First-principles data

compound & symmetry & system & functional & remark & result & experiment \\
\hline
YAsS$_2$ & No. 8 & - & GGA-PBEsol & - & K$_0$ 35 GPa & - \\
CdZn4S5 & R3m & +1.8% shear strain between [0001] and [11-20] & GGA-PBEsol & - & lowest zone-centre optic mode frequency (negative when imaginary) 38.28 cm^-1 & - \\
LaAuGa2Al4 & P4/mmm & - & HSE & - & elastic stiffness c33 157.6 GPa; elastic stiffness c44 63.92 GPa; Poisson's ratio (Voigt–Reuss–Hill average) 0.283; longitudinal acoustic velocity (polycrystalline average) 4.891 km s⁻¹; S-wave velocity of the polycrystalline material 2.692 km s⁻¹; elastic-constant Debye temperature T$_D$ 332.1 K & - \\
Hf$_2$ZrGa$_3$Al$_6$ & No. 69 & - & GGA-PBEsol & - & lowest zone-centre optic mode frequency (negative when imaginary) 75.23 cm^-1 & - \\
HfNi4Au & F-43m & - & HISS & - & lowest zone-centre optic mode frequency (negative when imaginary) 127.1 cm^-1 & - \\
GeSi3 & Cmcm & -1.5% biaxial strain in the (001) plane & GFN1-xTB (tight binding) & - & computed minimum direct band gap 0.236 eV & - \\
NiIn$_2$ & No. 225 & - & GGA-PBEsol & - & V/N 19 Å3/atom & - \\
MgLaPdAg & No. 160 & - & r2SCAN+D3(BJ) & - & ΔH$_f$ -0.5 eV per atom & - \\
SrCdNBr & No. 166 & - & r2SCAN+D3(BJ) & - & orientationally averaged effective hole mass (harmonic average) 0.743 mₑ & - \\
Pb$_2$Ge$_3$ & No. 12 & - & GGA-PBEsol & - & elastic-constant Debye temperature T$_D$ 182.2 K & - \\
Ba$_2$BiBr & No. 12 & - & r²SCAN & doubtful & average high-frequency dielectric constant 6.383; n$_{avg}$ (long-wavelength limit, mean over directions) 2.526 & - \\
beta-Ga2O3 & C2/m & +1% uniaxial strain along [010] & evGW0@r2SCAN & - & computed band gap E$_g$ 4.7 eV & unstrained Ga2O3 (β, C2/m): band gap = 4.6 eV \\
ordered PbSnSeS$_{0.5}$Te$_{0.5}$ & No. 8 & +3% biaxial strain in the (001) plane, other dimensions held & PET-OMat-S (machine-learned potential) & - & lowest zone-centre optic mode frequency (negative when imaginary) 23.81 cm^-1 & - \\
Sr$_2$PtCo$_3$ & No. 166 & - & MACE-MPA-0 (machine-learned potential) & - & elastic stiffness c44 32.59 GPa; Poisson's ratio (Voigt–Reuss–Hill average) 0.330; longitudinal acoustic velocity (polycrystalline average) 3.931 km s⁻¹; S-wave velocity of the polycrystalline material 1.982 km s⁻¹; elastic-constant Debye temperature T$_D$ 252.0 K & - \\
In$_2$AlN$_3$ & No. 164 & -0.8% biaxial strain in the (0001) plane & SG4 & - & energy difference ΔE with respect to the unstrained lattice 2.204 meV/atom; mean in-plane stress σ$_∥$ (positive = tensile) -3.793 GPa & - \\
LaAlSeS & No. 6 & -0.8% biaxial strain in the (001) plane & rSCAN & - & V/N 24 Å3/atom & - \\
Ag2BeGeO4 & I-4 & - & rSCAN & doubtful: it includes the strain energy of another functional's geometry & ΔH$_f$ -1.5 eV per atom & - \\
MgV$_2$S$_4$ & No. 12 & - & r²SCAN & doubtful: a missing or small moment may come from starting with too little spin, or none; without LO-TO splitting & ω$_{max}$(Γ) 449 cm^-1 & - \\
CaCoOS & Cmc21 & - & r2SCAN+rVV10 & - & maximum site-projected spin moment 2.240 Bohr magnetons & CaCoOS (P63mc): ordered moment = 2.72 μB (for Co, 8 K, neutron powder diffraction) \\
Pt2ZrS4Te2 & P3m1 & on the lattice of Hf2ZrS4Te2 & r2SCAN+rVV10 & - & mean density of states in a window of roughly ±0.2 eV centred on E$_F$ 0.156 states/eV per atom & - \\
CuZnI3Br & P1 & - & HSE06+D3(BJ) & - & computed band gap E$_g$ 0.0 eV & - \\
ZnCN2 & I-42d & -1.5% uniaxial strain along [110] & GGA-PBEsol & - & V/N 13 Å3/atom & unstrained ZnCN2 (I-42d): volume = 13.16 Å³/atom (293 K, diffraction) \\
Hf$_2$TiCoV$_4$Ge$_4$ & No. 38 & at 15 GPa & r2SCAN+rVV10 & - & mean density of states in a window of roughly ±0.4 eV centred on E$_F$ 0.630 states/eV per atom & - \\
ZrSe$_2$I$_2$ & No. 12 & +2% biaxial strain in the (001) plane & HSE06+D3(BJ) & - & V/N 31 Å3/atom & - \\